Simulation summary

formula; space group; functional; V/N [A^3/atom]; experiment
Sc2S2Se; I-4m2; PET-OMAD-S (machine-learned potential); 23.5; -
KO3Br; R3m; r2SCAN; 16.9; volume = 16.95 Å³/atom (diffraction)
ordered ZnS0.5Se0.5; P3m1; PBEsol; 20.8; -
ordered Al0.625Ga0.375N; Cm; PBE; 11.1; -
W2MoS6; Cm; PET-MAD-S 1.6+D3(BJ) (machine-learned potential); 17.8; -
ordered Zr0.25Ti0.75O2; I-42m; MACE-MPA-0 (machine-learned potential); 10.8; -
ZrSnS4; P2/m; PBE+D3(BJ); 22.2; -
ScInGa2O6; R3; PBE; 11.4; -
Ru2GaP; P2_1; PET-OMat-S (machine-learned potential); 13.9; -
SnSiGeO6; P2; LDA; 16.9; -
InAlSbBi; R3m; PBE; 34.6; -
HfGa2-type TiAl2; -; PET-OMat-S (machine-learned potential); 15.9; TiAl2 (Cmmm): volume = 16.09 Å³/atom (diffraction)
Cs2Li2Br3Cl; P4mm; r2SCAN; 32.5; -
Bi3SbSe3Te3; Cm; r²SCAN+D3(BJ); 31.5; -
zinc-blende CdS; F-43m; PBE; 26.1; volume = 24.81 Å³/atom (diffraction)
ordered Cd0.25Hg0.75Te; P-43m; MACE-MPA-0 (machine-learned potential); 37.0; -
AlInB2N4; Cm; r2SCAN; 10.1; -
Ca12N4As3P; Pm; PBEsol; 20.7; -
chalcopyrite magnesium silicon nitride; I-42d; PET-OMat-S+D3(BJ) (machine-learned potential); 10.5; -
TlInIBr; P4mm; LDA; 31.2; -
MgCdGe2As4; I-4; LDA; 24.6; -
InGa2AlSb4; Cm; r2SCAN; 30.5; -
ordered Hf0.5Ti0.5H; Pm; PBE; 11.3; -
ordered Sc0.8In0.2N; I4/m; PET-OMAD-S (machine-learned potential); 11.4; -
chalcopyrite silver aluminium selenide; -; PBEsol; 24.1; volume = 23.83 Å³/atom (diffraction)
HfTe2; P-3m1; optB88-vdW; 31.7; -
TiCrSe2; P-3m1; PBE; 18.1; -
ordered Sb2Se1.5Te1.5; Cm; PBE+D3(BJ); 28.8; -
CoNi2Si6; I4/mmm; r2SCAN; 12.7; -
GeSi2; Imma; PBE; 21.5; -
Sc2TaNbO8; Immm; r2SCAN; 11.9; -
ordered Sn0.5Ge0.5O2; I4_1md; MACE-MPA-0+D3(BJ) (machine-learned potential); 11.0; -